DFT results

| formula | symmetry | system | method | remark | computed band gap [eV] | measured |
|---|---|---|---|---|---|---|
| monoclinic Sc2Sr2O5 | C2/m | under an applied pressure of 10 GPa | r²SCAN | - | 3.74 | - |
| tetragonal Ga2InP3 | I-4m2 | ε_biax = +1.2% in the (001) plane | HSE06 | - | 1.98 | - |
| B20 RuGe | - | - | HSE06 | doubtful | 0.57 | band gap 0.15 eV (B20 cubic, ceramic, electrical resistivity) |
| tetragonal PbSnIn2 | I-4m2 | - | HSE06 | - | 0.00 | - |